{"formula": "VMn", "sg": "Pm-3m", "case": "(110) surface, 4.0 Å film", "xc": "revPBE", "remark": "doubtful", "N(E) within ~0.2 eV of EF [states/eV per atom]": 1.279}
{"formula": "Mg5ZnO6", "sg": "C2/m", "case": "Au substituting for Mg (site 3 of 3), 10% Au", "xc": "DFT (PBEsol)", "a-axis length [Å]": 13.09, "unit-cell parameter b [Å]": 3.045, "c-axis lattice parameter [Å]": 6.075, "average of the 6 shortest interatomic distances from the doping site [Å]": 2.279, "per-atom volume change ΔV/V0 [%]": 4.404}
{"formula": "ScSbSe₂Te", "sg": "R3m", "case": "two-dimensional crystal, 3-layer", "xc": "PBE+D3(BJ)", "cleavage energy [J/m^2]": 0.52}
{"formula": "Na₂ClF", "sg": "P4/mmm", "xc": "r2SCANh", "theoretical energy band gap [eV]": 6.80}
{"formula": "TiPtSi2", "sg": "Pmn21", "case": "(100) surface, 7.1 Å film", "xc": "DFT (PBE)", "N(E) within ~0.2 eV of EF [states/eV per atom]": 0.608}
{"formula": "InGaAl₂O₆", "sg": "R3", "case": "Si replacing Ga, 1-in-4 replacement", "xc": "PET-OMat-S (machine-learned potential)", "substitution energy E_sub [eV]": -0.82}
{"formula": "AlCu", "sg": "P-6m2", "xc": "DFT (PBEsol)", "mean atomic volume [Å³ per atom]": 13.2, "experiment": "AlCu (C2/m): volume = 14.03 Å³/atom (diffraction)"}
{"formula": "TaWMoN3", "sg": "P3m1", "case": "Cl substituting for N (next to 3 Mo and 3 W), 1 in 12", "xc": "DFT-LDA", "N(E) within ~0.4 eV of EF [states/eV per atom]": 0.345}